First-principles data

In6Se5S, isolated sheet by r2SCAN+D3(BJ) => CBM effective mass 0.21 m0
InAl4N5 (R-3m), (0001)-plane biaxial strain: -2.25% by PBEsol => theoretical minimum direct energy gap 3.210 eV [observed: Al0.8In0.2N (alloy, P63mc): band gap = 4.24 eV (film, along c, 300 K, spectroscopic ellipsometry)]
MoReS4, isolated sheet, +1% uniaxial strain along the shortest lattice vector by r2SCAN => electronic density of states near the Fermi level (within about 0.2 eV) 0.544 states/eV per atom, strain energy per atom 0.289 meV atom⁻¹, uniaxial stress as force per unit width (positive for tension) 0.185 N/m
cubic perovskite LaAlO3, (111)-plane biaxial strain: +2% by PET-OMAD-S (machine-learned potential) => strain energy per atom 12.05 meV atom⁻¹, average in-plane normal stress (+ tensile, − compressive) 8.509 GPa
LiTl3Ga3Bi (P4mm) by SevenNet-0 (machine-learned potential) => enthalpy of formation -0.07 eV atom⁻¹
RuSi2 (Fm-3m) by PBE => atomic volume 15.3 Å³ per atom
CoNiGeSi (P2_1), +3% strain applied along the [010] axis by PBE+rVV10L => electronic density of states near the Fermi level (within about 0.2 eV) 0.465 states/eV per atom
Sn2GeSiO8 (C2) by HSE06@PBE => theoretical energy gap 4.42 eV
HfSnO4 (P-4m2) by GW (G0W0 from PBEsol) => theoretical energy gap 3.12 eV
AgCoV3O8 (Cm) by r2SCAN => maximum atom-resolved spin moment 2.620 μ_B
CuPt-ordered GaAlAs2 (R3m), (0001)-plane biaxial strain: +1% by PW91 => strain energy per atom 2.157 meV atom⁻¹, average in-plane normal stress (+ tensile, − compressive) 1.457 GPa
ε-TiH2 (I4/mmm), (001) in-plane biaxial strain of +1.6%, no out-of-plane cell relaxation by r2SCAN => average nearest-neighbor distance 1.932 angstrom, shortest bond length from Ti to its first coordination sphere 1.932 angstrom, longest Ti bond length in the first coordination shell 1.932 angstrom